trigonal Ti3LiO6 in P-3m1, #164 / MACE-MPA-0 (machine-learned potential) (remark: doubtful: it includes the strain energy of another functional's geometry) / formation energy: -2.92 eV per atom
ZrHfSiGeTe8, two-dimensional (2D) nanosheet / HSE06@PBE / electron affinity: 3.66 eV
cubic BiPb2ScO6 in Fm-3m, #225, on the lattice of ScPb2TaO6 / DFT-PBE / mean distance to the nearest neighbour: 2.212 Å / mean distance from the Bi site to its 6 nearest neighbours: 2.059 Å
hexagonal In2NP in P-6m2, #187 / DFT (LDA) / mean Fermi velocity: 2.318 10⁵ m/s
hexagonal W3Ta2N5 in P-6m2, #187 / PET-OMat-S (machine-learned potential) / formation energy: -0.59 eV per atom
GaAlBP3 in P3m1 / DFT (LDA) / hole mass (harmonic mean over directions): 0.321 m_e
rutile-type SiO2 / DFT-PBE / energy relative to the P3221 structure: 185.7 meV/atom
orthorhombic WTiAs2 in Imm2, #44, +0.5% biaxial strain in the (010) plane / PET-OMat-S (machine-learned potential) / energy relative to the unstrained cell: 0.526 meV/atom / mean in-plane stress, positive in tension: 1.044 GPa
monoclinic PtIr2TiSi4 in Pm, #6 / PBEsol+SOC / density of states within about 0.2 eV of the Fermi level: 0.485 states/eV per atom
HgMgSe2 in P3m1, P3m1 order with 12% unlike pairs / DFT-r2SCAN / energy relative to the P63mc order: -5.246 meV/atom
BN in Fm-3m / DFT (LDA) / volume: 5.2 Å³ per atom; vs experiment: BN (F-43m): volume = 5.91 Å³/atom (diffraction)
rhombohedral InSbSe2Te in R3m, #160 / DFT (LDA) / shear modulus (Hill average): 19.19 GPa / Young's modulus (Hill average): 49.92 GPa / elastic constant C11: 88.89 GPa / elastic constant C12: 34.66 GPa / elastic constant C13: 27.34 GPa / elastic constant C33: 44.99 GPa